DFT results

When hexagonal CuCNTe (space group P6_3mc) is calculated with WC, the volume is 22.8 Å³/atom.
We ran PET-MAD-S 1.6 (machine-learned potential) on perovskite AlTi3C (-1.2% biaxial strain in the (001) plane) and found that its volume is 14.3 Å³/atom.
When monoclinic SbH (antimony monohydride) (space group P2_1/m) is calculated with SCAN+rVV10, the volume is 20.6 Å³/atom.
We ran WC on monoclinic TlAuSe2 (space group C2) and found that its volume is 27.1 Å³/atom.
We ran MS-PBEl on cubic IrKCs2Br6 (space group Fm-3m) and found that its volume is 38.1 Å³/atom.
When Zr2CS MAX phase (space group P63/mmc) (-3% biaxial strain in the (10-10) plane) is calculated with PET-OMat-S (machine-learned potential), the volume is 14.9 Å³/atom. Experimentally, unstrained Zr2CS (P63/mmc) has a volume of 15.12 Å³/atom (diffraction).
When rhombohedral SrZnO2 (strontium zinc oxide) (space group R-3m) (+1.2% biaxial strain in the (0001) plane) is calculated with r²SCAN, the volume is 19.2 Å³/atom. Measurements on unstrained SrZnO2 (Pnma) find a volume of 13.90 Å³/atom (diffraction).
We ran PET-MAD-S 1.6 (machine-learned potential) on monoclinic CdZnSSe (space group Cm) (-1% biaxial strain in the (001) plane) and found that its volume is 23.7 Å³/atom.
When ZrNiCuAl (space group P-6m2) is calculated with EAM (force field), the volume is 15.5 Å³/atom.
When Te4Sb3AsI4 (space group Cm) is calculated with HSE06+D3(BJ), the volume is 33.4 Å³/atom.
When Mg2PbGeSb4 (space group I-4) is calculated with r2SCAN0+SOC, the volume is 33.1 Å³/atom.
We ran HSE06 on hexagonal cadmium selenide (-1% biaxial strain in the (10-10) plane) and found that its volume is 28.7 Å³/atom. When unstrained CdSe (P63mc) is measured, the volume is 28.05 Å³/atom (diffraction).
When InAl2P3 (space group I-4m2) (at 4 GPa) is calculated with r²SCAN, the volume is 21.1 Å³/atom.
We ran MACE-MPA-0 (machine-learned potential) on hexagonal ZnNiBa (space group P6_3/mmc) and found that its volume is 25.3 Å³/atom.
We ran HSE06 on tetragonal Ca4AsSe2Cl (space group I4/mmm) and found that its volume is 26.3 Å³/atom.
When monoclinic NiCu4 (space group C2/m) is calculated with EAM (force field), the volume is 11.7 Å³/atom.